C$_{17}$H$_{12}$MnNO$_4$ in P$\bar{1}$, triclinic | r²SCAN+rVV10 | atomic volume: 10.2 Å³/atom
C6H14Mo2N2O8S4Zn in P21 | r²SCAN+rVV10 | atomic volume: 11.1 Å³/atom; vs experimental value: volume = 11.39 Å³/atom (93 K, diffraction)
Y2Cu2Se in R-3m | r2SCAN | atomic volume: 21.1 Å³/atom
AgPdLa in Pmma, orthorhombic | r2SCAN | atomic volume: 23.7 Å³/atom